Calculated properties

Formula; Symmetry; Case; Functional; Theoretical energy band gap [eV]; experimental value
CuInSnTe4; I-4; -; revTPSS; 0.5; -
AgCa6Pd5; -; (010) thin film, ~15 Å slab cut parallel to the {110} planes of the cubic parent structure; HSE; 0.0; -
(11-20)-oriented BZr2 surface; R3m; 6.3 Å slab; HSE; 0.0; -
zinc-blende ScN; F-43m; -; r²SCAN; 2.8; ScN (Fm-3m): band gap = 0.9 eV
La2MgO6Si; I4/m; -; WC; 3.4; -
Ba3IrO7; P4/mbm; -; GGA-PBEsol; 0.0; -
(0 1 0)-oriented Al5Co6Ga surface; Cmmm; 18.0 Å slab; HSE; 0.0; -
(10-10)-oriented Pb2S2SeSn surface; P-3m1; 10.9 Å slab; HSE; 1.1; -
GeI2; P63mc; sheet, 2 layers; rVV10; 2.0; bulk GeI2 (P-3m1): band gap = 2.59 eV (optical measurement)
LaCmCl6; P-6; -; MS0; 3.4; -
Au4HfSc; C2/m; -; HSE; 0.0; -
(0 0 1)-oriented Al2MoO6 surface; P4_2/mnm; 4.3 Å slab; r2SCAN-L; 1.9; -
In8Se; I4/mmm; -; HSE; 0.0; -
MgNi2Zr; -; (010) thin film, slab thickness of about 10 Å, indexed in the ordered cell, Mg atoms nearest the surface replaced with Zn; HSE; 0.0; -
(1 0 0)-oriented IrMg2Zn2 surface; C2/c; 9.1 Å slab; r²SCAN; 0.0; -
Mn3Ga; -; (10-10) film, about 9 Å thick, with In for the outermost Ga; PBEsol+DMFT; 0.0; -
(11-20)-oriented C2Zr3 surface; R-3m; 9.9 Å slab; HSE; 0.0; -
Ba2SrIn; I-4; (110) surface, 10.0 Å film; rev-vdW-DF2; 0.0; -
(11-20)-oriented Al4As4CdSe surface; R3m; 8.1 Å slab; N12-SX; 2.0; -
AgCNO; P2_1/m; atomically thin sheet, number of layers: 1; HISS; 4.4; -
(0 1 0)-oriented FLaO3Se surface; P2_1/m; 3.7 Å slab; HSE; 4.8; -
(0 0 1)-oriented In4IrLa surface; Pmma; 7.4 Å slab; HSE; 0.0; -
ordered Pt3Si0.75Ge0.25; P-42m; -; HSE; 0.0; -
InSbSe3; Cmc2_1; -; SCAN; 0.5; InSbSe3 (Pnma): band gap = 0.92 eV (optical measurement)
MgZn2O3; Cc; (010) surface, 14.5 Å film; HISS; 4.2; MgZn2O3 (alloy, P63mc): band gap = 3.99 eV (film, optical transmission)
GaInPd9Ta; I4/mmm; -; HSE03; 0.0; -
ordered CdS0.2Te0.4Se0.4; C2/m; -; r²SCAN; 0.0; -
Cu4P2Y; P4_2/mnm; -; GGA-PBEsol; 0.0; -
B2 VRu; Pm-3m; -; HSEsol; 0.0; band gap = 0 eV (CsCl type, a metal, no gap)
ordered Cs0.875Na0.125Te; Cm; -; SG4; 1.0; -
F6K2NaSc; I4/m; -; optPBE-vdW; 7.1; -
(1 0 0)-oriented SiTaZr surface; P4/nmm; 3.8 Å slab; HSE; 0.0; -